[revPBE] perovskite europium manganite: lattice constant a = 5.514 Å, lattice constant b = 7.745 Å, lattice constant c = 5.461 Å; vs experiment: a = 5.866, b = 7.448, c = 5.34 Å (diffraction, on the paper's own axes)